Calculated properties

MACE-MPA-0 (machine-learned potential) gives CaRhMnSi2 (calcium rhodium manganese silicide) [I-4m2] a lowest ω_opt(Γ) (< 0 if imaginary) of 143.3 cm^-1. HSE03 predicts that Ir2LaB2N [I4/mmm] (-0.8% uniaxial strain along [001]) has a lowest ω_opt(Γ) (< 0 if imaginary) of 104.7 cm^-1. In the lab, unstrained ZnTe (F-43m) shows a thermal conductivity of 0.18 W/(cm K) (300 K, lattice part) and a thermal conductivity of 18 W/(m K) (300 K). DFT-PBEsol predicts that hexagonal ZnTe [P63mc] (-0.75% uniaxial strain along [11-20]) has a lowest ω_opt(Γ) (< 0 if imaginary) of 41.33 cm^-1, a direction-averaged lattice contribution to the thermal conductivity at 300 K of 17.71 W/mK, a phonon thermal conductivity κph in the plane normal to c at 300 K of 17.57 W/mK, a lattice thermal conductivity κL along c at 300 K of 18.00 W/mK and a lattice thermal conductivity (κxx + κyy + κzz)/3 at 300 K with one isotope per element of 18.38 W/mK. DFT-HSE06 gives TaTiSi2 (tantalum titanium silicide) [Amm2] a lowest ω_opt(Γ) (< 0 if imaginary) of 154.9 cm^-1. DFT-r2SCAN gives NbRuRhCu [Pmmm] a lowest ω_opt(Γ) (< 0 if imaginary) of 134.2 cm^-1, an e-ph coupling constant of 0.432 and an electronic mean free path ℓ at 300 K of 4.188 nm. SevenNet-l3i5 (machine-learned potential) gives SrGaP (strontium gallium phosphide) [P4/nmm] a lowest ω_opt(Γ) (< 0 if imaginary) of -51.62 cm^-1. PET-OMat-S (machine-learned potential) predicts that ordered Al1.5Ga0.5SbBi [Fmm2] has a lowest ω_opt(Γ) (< 0 if imaginary) of 51.16 cm^-1. DFT-r2SCAN gives Sr2Pt3Ge (strontium platinum germanide) [R-3m] a lowest ω_opt(Γ) (< 0 if imaginary) of 66.93 cm^-1.